DFT results

* orthorhombic ordered W<sub>0.25</sub>Mo<sub>0.75</sub>Te<sub>2</sub> (Imm2), -0.75% [100] uniaxial strain: rev-vdW-DF2 cell length a 3.509 Å, b-axis lattice constant 28.17 Å, lattice parameter c 6.132 Å, density ρ 8.177 g cm⁻³, average nearest-neighbor distance 2.729 Å, distance from molybdenum to the closest atom in its first coordination shell 2.728 Å
* CoAl3 (P4/mmm), +2.4% biaxial strain in the (001) plane: r2SCAN cell length a 2.794 Å, lattice parameter c 7.196 Å, density ρ 4.136 g cm⁻³, average nearest-neighbor distance 2.547 Å, distance from aluminum to the closest atom in its first coordination shell 2.465 Å, maximum distance from Al to its first-shell neighbors 2.948 Å
* tetragonal Al2 Ga4 P3 Sb3 (P-4m2), -1.2% [110] uniaxial strain: PBE cell length a 4.125 Å, lattice parameter c 17.67 Å, density ρ 4.370 g cm⁻³, average nearest-neighbor distance 2.490 Å, distance from aluminum to the closest atom in its first coordination shell 2.435 Å, maximum distance from Al to its first-shell neighbors 2.635 Å
* YBaCuFeO5 (P4mm), -1.5% uniaxial strain along [001]: LDA cell length a 3.827 Å, lattice parameter c 7.251 Å, density ρ 6.656 g cm⁻³, average nearest-neighbor distance 2.038 Å, distance from iron to the closest atom in its first coordination shell 1.829 Å, maximum distance from Fe to its first-shell neighbors 1.937 Å; vs measured: unstrained YBaCuFeO5 (oxygen-deficient perovskite, tetragonal, P4mm): a = 3.893 Å (neutron powder diffraction)
* rhombohedral ordered Sn<sub>0.2</sub>Si<sub>0.8</sub> (R3m): PBEsol cell length a 3.993 Å, lattice parameter c 49.15 Å, density ρ 3.393 g cm⁻³, average nearest-neighbor distance 2.393 Å, distance from tin to the closest atom in its first coordination shell 2.514 Å, maximum distance from Sn to its first-shell neighbors 2.591 Å
* tetragonal magnesium lead oxide (MgPbO<sub>2</sub>) (P4mm), at p = 3 GPa: PBEsol cell length a 3.959 Å, lattice parameter c 3.910 Å, density ρ 7.140 g cm⁻³, average nearest-neighbor distance 2.086 Å, avg. NN distance at the Mg site (4 neighbors) 2.005 Å
* AgFeBO3 (P-1): PBE+U cell length a 5.481 Å, b-axis lattice constant 5.508 Å, lattice parameter c 6.105 Å
* orthorhombic PdGe, -1% [100] uniaxial strain: PBE cell length a 5.776 Å, b-axis lattice constant 3.619 Å, lattice parameter c 6.324 Å, density ρ 8.997 g cm⁻³, average nearest-neighbor distance 2.512 Å, distance from germanium to the closest atom in its first coordination shell 2.512 Å; vs measured: PdGe (Pnma): a = 5.782, b = 3.481, c = 6.259 Å (diffraction, on the paper's own axes)